[LDA] Ga4Te2SeS, sheet, +2% uniaxial strain along a shortest lattice vector, other dimensions held: calculated band gap E_g = 1.35 eV
[GGA-PBEsol] PbSnNSb (P3m1): volume per atom = 24.2 Å³ per atom
[PET-OMAD-S (machine-learned potential)] trigonal ordered CdS0.125Se0.5Te0.375 (#156), -1% equibiaxial strain in (0001): volume per atom = 29.6 Å³ per atom
[GGA-PBEsol] ilmenite CdTiO3 (R-3): volume per atom = 11.7 Å³ per atom [lab value: volume = 11.85 Å³/atom (diffraction)]
[MACE-MPA-0 (machine-learned potential)] tetragonal HgCu2Ni (#123): lowest zone-centre optic mode frequency (negative when imaginary) = 94.45 cm^-1
[GGA-PBEsol] orthorhombic Ni2LaDyC4 (#38), +1.2% equibiaxial strain in (001): electronic DOS in a window of about ±0.2 eV centered on the Fermi energy = 0.987 states/eV per atom, near-E_F spin polarization = -70.18 %, largest local magnetic moment (spin contribution) = 4.697 μ_B, elastic strain energy = 2.928 meV atom⁻¹, mean in-plane stress σ_∥ (positive = tensile) = 3.055 GPa
[GGA-PBE] rhombohedral ordered Sc0.6Al0.4N (#166): formation energy per atom = -1.56 eV atom⁻¹
[GGA-PBEsol] orthorhombic GaLuPAs (#25), +0.8% equibiaxial strain in (010): lowest zone-centre optic mode frequency (negative when imaginary) = 50.59 cm^-1